[r²SCAN+D3(BJ)] NbSn4S6Se4 in P3m1, +3.6% shear strain between [11-20] and [1-100]: average nearest-neighbor distance = 2.576 Å, minimum first-shell distance around Nb = 2.516 Å, longest center-to-vertex distance in the Nb coordination polyhedron = 2.683 Å
[DFT-PBEsol] Ge₆S₂SeTe₃ in #47: formation energy from the elements = -0.10 eV/atom
[DFT-PBEsol] Li3PSe4 in Pmn21, -0.8% biaxial strain in the (010) plane: V/N = 22.4 Å³ per atom
[rev-vdW-DF2] SrCuSn in P63/mmc (remark: doubtful: it includes the strain energy of another functional's geometry): formation energy from the elements = -0.42 eV/atom
[DFT-PBEsol] CoNi₂Ga in #123, -3% biaxial strain in the (001) plane (remark: without LO-TO splitting): highest-frequency Γ mode without LO–TO splitting = 308 cm^-1
[rMS-RPBEl] HfSTe in #166 (remark: doubtful: it includes the strain energy of another functional's geometry): formation energy from the elements = -1.16 eV/atom
[vdW-DF-cx] Rh₂Ni₃ in #139 (remark: doubtful: it includes the strain energy of another functional's geometry): formation energy from the elements = 0.08 eV/atom
[DD-RSH-CAM] double perovskite Ba₂MgMoO₆: theoretical lowest direct band-gap energy E_dir = 4.581 eV; vs lab value: band gap 2.7 eV (powder, diffuse reflectance)
[rVV10] NbW₃Se₇Te in #156, -3% uniaxial strain along [1-100]: V/N = 22.0 Å³ per atom
[DFT-r2SCAN] Zr₄Ir₄Si₃Ge in #6, -3% uniaxial strain along [100]: V/N = 16.0 Å³ per atom
[DFT-HSE06] antimony sesquioxide in #186, at 12 GPa: theoretical band gap = 1.43 eV; vs lab value: Sb2O3 (Fd-3m) at ambient pressure: optical gap 4.0 eV (roughly, for indirect transitions, at an unstated temperature, by optical measurements)
[DFT-r2SCAN] YAg2In2 in I4/mmm: D(E) averaged from about 0.2 eV below to about 0.2 eV above E_F = 0.459 states/eV per atom
[DFT (LDA)] Sn4SSe3 in C2/m, -0.8% uniaxial strain along [001]: V/N = 25.5 Å³ per atom
[DFT-r2SCAN] Y₅Ge₂O₁₂ in #12, -3.6% uniaxial strain along [100]: theoretical band gap = 0.00 eV
[TPSS] C40 vanadium disilicide in #180, -2% uniaxial strain along [0001]: D(E) averaged from about 0.2 eV below to about 0.2 eV above E_F = 0.534 states/eV per atom
[mBJ] Ag2ZnGeSe2Te2 in C2: m_e* = 0.13 m_0
[DFT-PBEsol] EuAgSF in P4/nmm (remark: doubtful: the average over energy may be far from the value at the Fermi level itself, and can even change the other way): D(E) averaged from about 0.2 eV below to about 0.2 eV above E_F = 2.638 states/eV per atom
[DFT-r2SCAN] Mn₈Ge in #139, +1.6% biaxial strain in the (001) plane: perpendicular strain ε_⊥ along the (001) normal = -2.227 %
[SOGGA] NbPt₃ in #59: V/N = 15.2 Å³ per atom; vs lab value: NbPt3 (P21/m): volume 15.35 Å³/atom (diffraction)
[mBJ] carbon bisulfide in #136, at 1 GPa: m_e* = 1.36 m_0
[DFT-HSE06] thortveitite-type indium digermanate: minimum first-shell distance around Ge = 1.720 Å, longest center-to-vertex distance in the Ge coordination polyhedron = 1.752 Å
[GW (G₀W₀@r²SCAN)] tetrapotassium cadmium hexachloride in #167, +1.5% biaxial strain in the (0001) plane: theoretical lowest direct band-gap energy E_dir = 6.964 eV
[DFT-PBEsol] Mn₃Sn in #194, at 2 GPa: D(E) averaged from about 0.2 eV below to about 0.2 eV above E_F = 1.072 states/eV per atom, spin polarisation in the vicinity of the Fermi level = 25.72 %, maximum spin magnetic moment on a single atom = 1.639 μ_B, spin-orbit-induced magnetic anisotropy energy (positive for an easy axis) = -0.087 meV/atom, magneto-crystalline anisotropy energy (MAE) per volume (positive values favour an easy axis) = -1.067 MJ/m³, orbital contribution to the magnetic moment of the most magnetic element = 0.019 μ_B; vs lab value: Mn3Sn (P63/mmc) at ambient pressure: ordered moment 3 μB (for Mn, by neutron diffraction)
[LDA (VWN)] NiPt₂Cu₃ in #47: total magnetic moment per atom = 0.13 μB/atom